First-principles data

crystal & space group & case & functional & remark & result & experiment \\
\hline
Pt2SnSi & Pmn21 & +1% biaxial strain in the (001) plane & r2SCAN meta-GGA & - & unit cell dimension a 3.637 Å; unit-cell parameter b 6.352 Å; lattice parameter c 6.049 Å; density ρ 12.76 g cm⁻³; average distance from each atom to its closest neighbor 2.535 Å; shortest Pt–neighbor distance in the first coordination shell 2.451 Å & - \\
aluminum chloride & R$\bar{3}$ & at the lattice parameters of FeCl$_3$ & rVV10 & - & average distance from each atom to its closest neighbor 2.362 Å; average nearest-neighbor distance at the 6-coordinate Al site 2.364 Å & - \\
NiMnAsBr & P3m1, No. 156 & at 4 GPa & DFT (PBEsol) & - & change in cell volume -5.903 % & - \\
PrB$_{6}$ & Pm$\bar{3}$m, No. 221 & - & r²SCAN+rVV10 & - & calculated electronic band gap 0.0 eV & - \\
Sn$_{2}$CaPbO$_{6}$ & P4/mmm, No. 123 & - & DFT (PBEsol) & - & effective mass of electrons 0.25 m_e & - \\
Mn2FeNi9 & P4/mmm & - & WC & doubtful: it includes the strain energy of another functional's geometry & E$_{f}$ -0.1 eV per atom & - \\
NbZrPb$_{2}$O$_{6}$ & P4/mmm, No. 123 & - & DFT (PBE) & - & volume per atom 14 Å³/atom & - \\
2H-SiC & P63mc & +1% biaxial strain in the (0001) plane & PBE0@PBE & - & calculated electronic band gap 4.0 eV & unstrained SiC (2H, P63mc): band gap = 3.3 eV (indirect) \\
Ruddlesden-Popper Ba2ZrO4 & I4/mmm & - & r2SCAN meta-GGA & doubtful: it includes the strain energy of another functional's geometry & E$_{f}$ -3.4 eV per atom & - \\
Ti$_{2}$ZrPb$_{3}$O$_{9}$ & Cmmm, No. 65 & - & LAK & doubtful & effective mass of electrons 0.79 m_e & - \\
Rb2CrVF10 & Pmc21 & - & PBE+U & - & largest on-site spin moment 2.020 μB & - \\
Al$_{7}$Cu$_{3}$Ir$_{2}$Ru$_{2}$ & P4mm, No. 99 & -2.4% biaxial strain in the (100) plane & DFT (PBE) & - & electronic DOS in a window of about ±0.4 eV centered on the Fermi energy 0.312 states/eV per atom; avg. in-plane stress (+ = tension) -6.359 GPa & - \\
Ta$_{2}$TiZrSi$_{2}$ & Amm2, No. 38 & at 3 GPa & r2SCAN meta-GGA & - & unit cell dimension a 4.473 Å; unit-cell parameter b 3.646 Å; lattice parameter c 12.20 Å; density ρ 9.298 g cm⁻³; average distance from each atom to its closest neighbor 2.592 Å; shortest Si–neighbor distance in the first coordination shell 2.533 Å & - \\
GeSiO$_{4}$ & P2$_{1}$, No. 4 & +1.5% uniaxial strain along [100] & DFT (PBEsol) & - & hole effective mass m$_{h}$* harmonically averaged over directions 2.696 m_e; ΔE vs. the undeformed cell 0.219 meV per atom; axial stress under uniaxial loading (tensile positive) 0.722 GPa & - \\
PbScY & I4/mmm, No. 139 & - & PET-OMat-S (machine-learned potential) & without LO-TO splitting & highest optical phonon frequency at Γ 202 cm-1 & - \\
2H-WSe2 & P63/mmc & -1.2% biaxial strain in the (0001) plane & PBE+D3(BJ) & - & ΔE vs. the undeformed cell 4.535 meV per atom; avg. in-plane stress (+ = tension) -2.955 GPa & - \\
Ti2Nb2MoN5 & Cm & +3.6% biaxial strain in the (001) plane & DFT (PBEsol) & - & longest Ti–X distance (X = first-shell neighbor) 2.213 Å; strain perpendicular to the (001) plane -2.682 % & - \\
MgZn5O6 & P3m1 & +2% biaxial strain in the (0001) plane, other dimensions held & HSE06@PBE & - & calculated direct gap E$_{g}$,dir 2.722 eV & - \\
CoLi$_{2}$Cl$_{4}$ & Cmmm, No. 65 & - & DFT (PBEsol) & - & longest Co–X distance (X = first-shell neighbor) 2.409 Å & - \\
IrVSi & F$\bar{4}$3m, No. 216 & - & rSCAN & - & E$_{f}$ -0.7 eV per atom & - \\
TaSe$_{2}$ & P6$_{3}$/mmc, No. 194 & +1.5% biaxial strain in the (0001) plane & optB88-vdW & - & volume per atom 24 Å³/atom & unstrained TaSe2 (P63/mmc): volume = 21.58 Å³/atom (diffraction) \\
Ga$_{5}$InN$_{6}$ & P3m1, No. 156 & +3% biaxial strain in the (0001) plane & r2SCAN meta-GGA & - & calculated electronic band gap 1.2 eV & - \\
rock salt HfN & - & at 2 GPa & CHGNet 0.3.0 (machine-learned potential) & - & volume per atom 12 Å³/atom & HfN (Fm-3m) at ambient pressure: volume = 11.53 Å³/atom (diffraction) \\
VBiMgO$_{5}$ & P2$_{1}$/c, No. 14 & +2.4% biaxial strain in the (001) plane & PET-OMat-S (machine-learned potential) & - & ΔE vs. the undeformed cell 6.371 meV per atom; avg. in-plane stress (+ = tension) 2.795 GPa & - \\
BiInS3 & - & sheet & HSE06@PBE & - & conduction band minimum below the vacuum level 4.5 eV & - \\
TiWO5 & I4mm & on the lattice of SnWO5 & HSE06 hybrid DFT & - & calculated electronic band gap 1.9 eV & - \\
SiGe & R3m, No. 160 & +1% biaxial strain in the (0001) plane & PBE0 & doubtful: the k-points may have missed a band edge, or a crossing of bands & calculated electronic band gap 1.6 eV & Si0.5Ge0.5 (alloy, amorphous): optical gap = 1.45 eV (film, hydrogenated a-Si,Ge:H, about 50 at.% Ge, glow discharge, Tauc plot) \\
GaBSb$_{2}$ & P3m1, No. 156 & - & PET-OMAD-S (machine-learned potential) & - & polycrystalline shear modulus in the Voigt-Reuss-Hill approximation 35.93 GPa; Hill Young's modulus E$_{H}$ 91.70 GPa; elastic stiffness constant C$_{11}$ 115.1 GPa; elastic stiffness constant C$_{12}$ 43.08 GPa; elastic stiffness constant C$_{13}$ 34.82 GPa; elastic stiffness constant C$_{33}$ 163.0 GPa & - \\
TaLiO$_{3}$ & Pnma, No. 62 & - & r2SCAN meta-GGA & - & calculated direct gap E$_{g}$,dir 3.153 eV & TaLiO3 (R3c): smallest direct gap = 4.9 eV (298 K) \\
cubic perovskite AlLaO$_{3}$ & - & - & PET-OMat-S (machine-learned potential) & - & volume per atom 11 Å³/atom & volume = 11.08 Å³/atom (diffraction) \\
Mg$_{4}$Cd$_{3}$O$_{7}$ & Imm2, No. 44 & - & DFT (PBEsol) & - & hole effective mass m$_{h}$* harmonically averaged over directions 1.444 m_e & - \\
Ni$_{5}$CuFe$_{2}$ & Pmmm, No. 47 & - & SevenNet-0 (machine-learned potential) & without LO-TO splitting & highest optical phonon frequency at Γ 277 cm-1 & - \\